Computed values

cesium tetrafluoroborate (CsBF4) (space group #62); r²SCAN; m*_h,b: 22 m0; m_h* along c: 34 m0; hole effective mass along [100]: 42 m0
tin diselenide (SnSe2) (space group #72); r²SCAN+rVV10; hole effective mass along [100]: 0.75 m0; m*_h,b: 1.1 m0; m_h* along c: 1.6 m0
AuSbS3 (space group #14); r²SCAN+rVV10; effective mass of holes at 5° to the bc-plane normal: 1.7 m0; m*_h,b: 1.9 m0; m_h at 5° to [001]: 2.3 m0
NaC2O2 (space group P21/c); r²SCAN; effective hole mass along a direction tilted 9° from the normal to the a–b plane: 1.8 m0; m*_h,b: 2.3 m0; hole eff. mass (9° from a): 24 m0
LiTeO2Br (space group #11); r²SCAN+rVV10; m*_h,b: 0.89 m0; m_h at 14° to [001]: 0.96 m0; effective mass of holes at 14° to the bc-plane normal: 2.5 m0
Ca4V2O9 (space group #165); r²SCAN; m_h* (ab plane): 19 m0
Cd2PAt (space group I-42d); r²SCAN+rVV10; m_h* (ab plane): 0.59 m0; m_h* along c: 0.75 m0
GaRhF6 (space group #12); r²SCAN+rVV10; hole effective mass at 2° from [10−1]: 3.8 m0; hole effective mass at 2° from [101]: 8.0 m0
Tl2BaCr2O8 (space group R-3m); r²SCAN; m_h* (ab plane): 1.2 m0; m_h* along c: 3.1 m0
MnCr2Ti3(PO4)6 (space group #1); r²SCAN+U; effective mass of holes in the [101] direction: 4.5 m0
AgN2HO6 (space group #15); r²SCAN+rVV10; effective hole mass along a direction tilted 21° from the normal to the a–b plane: 1.5 m0; hole effective mass at 5° from [10−1]: 6.7 m0; m*_h,b: 9.3 m0
BaHf(PO4)2 (space group #12); r²SCAN; m*_h,b: 1.9 m0; m_h at 28° to [001]: 2.8 m0
HgSe (space group Pnma); r²SCAN+rVV10; m*_h,b: 0.093 m0; m_h* along c: 0.65 m0; hole effective mass along [100]: 5.8 m0; vs expt.: HgSe (zinc blende, F-43m): hole mass 0.78 m_e (single value), hole mass 0.78 m_e
lanthanum chromite (LaCrO3) (space group #74); r²SCAN+U; hole effective mass along [100]: 3.3 m0; m*_h,b: 5.1 m0; m_h* along c: 5.4 m0
RbLi2IBr2 (space group #11); r²SCAN+rVV10; m_h at 4° to [001]: 1.0 m0; m*_h,b: 3.1 m0; effective mass of holes at 4° to the bc-plane normal: 4.2 m0
SrCaMgSbAs (space group #36); r²SCAN+rVV10; m*_h,b: 0.31 m0; hole effective mass along [100]: 0.86 m0; m_h* along c: 1.1 m0
C18H15Br2NO2 (space group Pc); r²SCAN+rVV10; m*_h,b: 14 m0; hole effective mass along [100]: 21 m0
Al2VBr8 (space group C2/c); r²SCAN+U+rVV10; m*_h,b: 16 m0
Rb2LaDySe4 (space group P2/m); r²SCAN+rVV10; hole eff. mass (3° from a): 0.60 m0; m*_h,b: 0.72 m0; effective hole mass along a direction tilted 3° from the normal to the a–b plane: 3.4 m0
K5CoPoO2 (space group #123); r²SCAN+rVV10; m_h* (ab plane): 16 m0
germanium monosulfide (GeS) (space group #70); r²SCAN; m_h* along c: 0.15 m0; hole effective mass along [100]: 0.91 m0; m*_h,b: 0.98 m0; vs expt.: GeS (orthorhombic layered, Pnma): hole mass 2.44 m_e (along c, 77 K, ARPES), hole mass 1.59 m_e (along b, 77 K, ARPES)
CaCr2O4 (space group Pnma); r²SCAN+U; m*_h,b: 8.0 m0; hole effective mass along [100]: 13 m0; m_h* along c: 16 m0
GaV2O5 (space group #2); r²SCAN+U; hole effective mass along [100]: 7.6 m0
RbLi2(OH)3 (space group P21/m); r²SCAN; effective mass of holes at 12° to the bc-plane normal: 3.8 m0; m_h at 12° to [001]: 8.1 m0; m*_h,b: 9.4 m0